* Sc4CoZnAlGa (R3m), 1 + 1 superlattice: BEEF-vdW magnetic moment 0.1 μ_B/atom
* Cd2TeSSe4 (C2/m), 2 + 2 superlattice: HSE06 (remark: doubtful: the k-mesh, or the interpolation on it, may be too coarse) near-Fermi-level density of states (DOS, window half-width ≈ 0.4 eV) 0.069 states/eV per atom
* ordered AgAl₀.₅Ga₀.₅S₂ (P222₁, orthorhombic), periodic 2/2 multilayer: SCAN0 calculated VBM–CBM gap 3.6 eV
* TaTiRu₂ (Pmma, orthorhombic), periodic 1/1 multilayer: HSE06 calculated VBM–CBM gap 0.0 eV
* Ta₅VPd₂ (P4̄m2, tetragonal): PBEsol magnetic moment 0.0 μ_B/atom
* Mn2SSe2, sheet: r2SCAN+rVV10 magnetic moment 1.6 μ_B/atom
* PtGe₂ (Fm3̄m, cubic): PET-OMAD-S (machine-learned potential) Poisson's ratio (Voigt–Reuss–Hill average) 0.461, longitudinal sound speed in the polycrystalline material 3.645 km s⁻¹, transverse elastic wave velocity in the polycrystal 0.984 km s⁻¹, Debye temperature from elastic constants 127.6 K
* ordered Sr₀.₅Ca₀.₅Pd₂Al (P2₁/m, monoclinic), periodic 2/2 multilayer: MACE-MPA-0 (machine-learned potential) atomic volume 22 A^3/atom
* Co₃Cu (Imm2, orthorhombic): r2SCAN magnetic moment 1.4 μ_B/atom
* Sn₃Te (P4/mmm, tetragonal): PBEsol atomic volume 29 A^3/atom
* ordered GeSe₀.₅Te₀.₅ (Pm, monoclinic): HSE06 median photon energy hν for optical transitions 3.027 eV
* ordered Mg₀.₅Zn₀.₅SnSb₂ (I4̄, tetragonal), periodic 3/3 multilayer: HSE06 calculated VBM–CBM gap 0.7 eV
* Ni₂CuAuSn₈ (P4/mmm, tetragonal), periodic 1/1 multilayer: MACE-MPA-0 (machine-learned potential) atomic volume 23 A^3/atom
* CdZn5Se3S3 (R3), 2 + 2 superlattice: PBEsol hole effective mass mh* harmonically averaged over directions 0.322 m₀
* MoAsP (Pca2₁, orthorhombic), periodic 2/2 multilayer: PET-OMAD-S (machine-learned potential) atomic volume 16 A^3/atom
* NbSe₂ (R3̄m, rhombohedral): HSE06+D3(BJ) atomic volume 20 A^3/atom; vs observed: NbSe2 (P-6m2): volume 22.24 Å³/atom (diffraction)
* SnGeS4 (I-4), 1 + 1 superlattice: MACE-MPA-0 (machine-learned potential) bulk modulus B 18 GPa
* MoWBC2 (Pmm2), 2 + 2 superlattice: optPBE-vdW enthalpy of formation 0.3 eV atom⁻¹
* ZrI₂Cl (Ama2, orthorhombic): r2SCAN+D3(BJ) enthalpy of formation -1.6 eV atom⁻¹
* Ti₂AgAu (P2/m, monoclinic), periodic 4/4 multilayer: HSE06 atomic volume 17 A^3/atom
* Pd5Sn (Cmmm): r2SCAN atomic volume 16 A^3/atom
* Rb₂Pt₃Se₂S₂ (Cmmm, orthorhombic), periodic 2/2 multilayer: r2SCAN atomic volume 27 A^3/atom
* ZrV₂Mn (P4/mmm, tetragonal): MACE-MPA-0 (machine-learned potential) G_Hill 43.29 GPa, VRH-averaged elastic modulus E 119.3 GPa, C11 260.5 GPa, C12 103.5 GPa, C13 125.5 GPa, C33 242.8 GPa
* ordered Zr₀.₅Ti₀.₅SeHBr (R3m, rhombohedral), periodic 2/2 multilayer: HSE06+D3 atomic volume 18 A^3/atom